First-principles data

NiSb2F12 (P-1) was studied in rev-vdW-DF2, where its highest spin magnetic moment among all atomic sites equals 1.696 μ_B.

pre-perovskite PbTiO₃ (I4/m) was studied in PBEsol, where its a-axis lattice constant equals 12.39 Å, its lattice parameter c equals 3.772 Å, its mass per unit volume equals 6.954 g/cm3, its average nearest-neighbor distance ⟨dNN⟩ equals 1.916 Å, its shortest Pb–neighbor distance in the first coordination shell equals 2.239 Å and its distance from lead to the furthest atom in its first coordination sphere equals 2.560 Å. Experiment gives it a = 12.385, c = 3.82 Å (293 K, synchrotron powder diffraction). Experiment gives PbTiO3 (P4mm) a density of 7.9 g/cm³ (single crystal).

TaNbV₂O₁₀ (Pm) was studied in r²SCAN, where its calculated minimum vertical band gap equals 2.033 eV.

Within PBE, B₆N₃AsP₂ (P31m) (remark: doubtful: it includes the strain energy of another functional's geometry) is found to have a formation energy of -0.09 eV/atom.

ScYAl2O6 (R32) (at 4.5 GPa) was studied in PBEsol, where its a-axis lattice constant equals 5.161 Å, its lattice parameter c equals 12.42 Å, its mass per unit volume equals 4.936 g/cm3 and its average nearest-neighbor distance ⟨dNN⟩ equals 1.918 Å.

Within PET-MAD-S 1.6 (machine-learned potential), TiTaCu₆ (Pmm2) is found to have a mean atomic volume of 12.8 Å³/atom.

PbZrSe₃ (R3m) was studied in optB88-vdW, where its calculated band gap equals 0.00 eV.

TaCrMo₄N₆ (P3m1) was studied in PET-OMat-S (machine-learned potential) (remark: without LO-TO splitting), where its highest Γ-point phonon frequency equals 544 cm⁻¹.

Li2ZnSnS4 (I-4) was studied in MACE-MPA-0 (machine-learned potential), where its elastic tensor component C44 equals 31.23 GPa, its Poisson's ratio (Hill) equals 0.275, its longitudinal sound speed in the polycrystalline material equals 4.549 km/s, its polycrystalline transverse sound velocity equals 2.533 km/s and its elastic Debye temperature θD equals 300.5 K.

Within WC, Mn2FePt9 (P4/mmm) is found to have a net spin moment of 1.09 μB per atom.

GeSi₂ (I4̄m2) was studied in PBE, where its elastic Debye temperature θD equals 497.6 K.

Within GW (G0W0@PBE), Li₄SrSe₂I₂ (P4/mmm) ([001], [100] shear strain component = +3%) is found to have a calculated band gap of 3.85 eV.

Within PBEsol+D3(BJ), AuAgSe (Pmmm) (under 15 GPa pressure) is found to have a mean atomic volume of 19.3 Å³/atom.

Within LDA, ZnCd₃Te₄ (P4̄3m) (remark: without LO-TO splitting) is found to have a highest Γ-point phonon frequency of 173 cm⁻¹.

Within PBE, ZrSiC₂ (P3m1) ((0001)-plane biaxial strain: +1%) is found to have a strain-induced change in total energy of 2.381 meV atom⁻¹ and an average in-plane normal stress (+ tensile, − compressive) of 2.900 GPa.

SrCaZr2O6 (I-42m) was studied in WC, where its formation energy equals -3.49 eV/atom.

Ge₂Sb₂Se₂Te₃ (Cm) ((001) in-plane biaxial strain of +4.5%, no out-of-plane cell relaxation) was studied in MACE-MPA-0 (machine-learned potential), where its strain-induced change in total energy equals 25.05 meV atom⁻¹ and its average in-plane normal stress (+ tensile, − compressive) equals 2.553 GPa.

Within PBE, WTiO₄ (P2₁/c) is found to have a mean atomic volume of 11.2 Å³/atom.

Within MACE-MPA-0 (machine-learned potential), Ag₂Cu₃NiSn₂ (Pm) (+3% strain along [001], no Poisson relaxation) is found to have a strain-induced change in total energy of 5.502 meV atom⁻¹ and an applied uniaxial stress (σ > 0 for tension) of 3.488 GPa.

Within PBEsol, a two-dimensional crystal of CoMoS₂Se₂ (uniaxially strained in-plane by -3%, normal to a shortest lattice vector) is found to have a DOS within ~0.2 eV of EF of 0.606 states/eV per atom, a spin polarisation of the electronic states near the Fermi level of 53.66 % and a highest spin magnetic moment among all atomic sites of 0.691 μ_B.

ScAlN₂ (R3̄m) ((112̄0)-plane biaxial strain: +2%) was studied in PBE, where its mean atomic volume equals 10.3 Å³/atom.

Within PBE+D3(BJ), InS (C2/m) is found to have a calculated minimum vertical band gap of 1.467 eV. Experiment gives InS (β, orthorhombic) a smallest direct gap of 2.58 eV.

W₂AuAl₅ (P4/mmm) ((001)-plane biaxial strain: +1%) was studied in PET-MAD-S 1.6 (machine-learned potential), where its strain-induced change in total energy equals 3.925 meV atom⁻¹ and its average in-plane normal stress (+ tensile, − compressive) equals 3.901 GPa.

Within HSE06@PBE, CdZnCl₄ (I4̄) ((100) in-plane biaxial strain of -1.5%, no out-of-plane cell relaxation) is found to have a calculated minimum vertical band gap of 4.968 eV.

Within mBJ, normal spinel MgGa₂O₄ ((001)-plane biaxial strain: -2%) is found to have an electron band mass of 0.39 m_e.

Cs₂PbO₃ (Cmc2₁) (under 2 GPa pressure) was studied in PBEsol, where its electron band mass equals 0.45 m_e.

Within PBEsol, Li₂TaPO₆ (R3̄) (remark: doubtful: it includes the strain energy of another functional's geometry) is found to have a formation energy of -2.44 eV/atom.

GaAl4BN6 (Cm) was studied in PBE, where its mean atomic volume equals 10.0 Å³/atom.

Lu₃InGaN₅ (R3m) was studied in LDA (remark: without LO-TO splitting), where its highest Γ-point phonon frequency equals 608 cm⁻¹.

Within r2SCAN+D3(BJ), AgAlO2 (P63/mmc) (at 8 GPa) is found to have a mean atomic volume of 10.4 Å³/atom. Experimentally, AgAlO2 (P63/mmc) at ambient pressure has a volume of 11.09 Å³/atom (diffraction).

ScB₅N₆ (P3m1) (in the unit cell of AlB₅N₆) was studied in r2SCAN+D3(BJ) (remark: doubtful), where its DOS within ~0.4 eV of EF equals 0.099 states/eV per atom.

CdI2-type FeBr₂ (ε_[112̄0] = +2%, uniaxial) was studied in rev-vdW-DF2, where its mean transverse normal strain equals -0.512 %.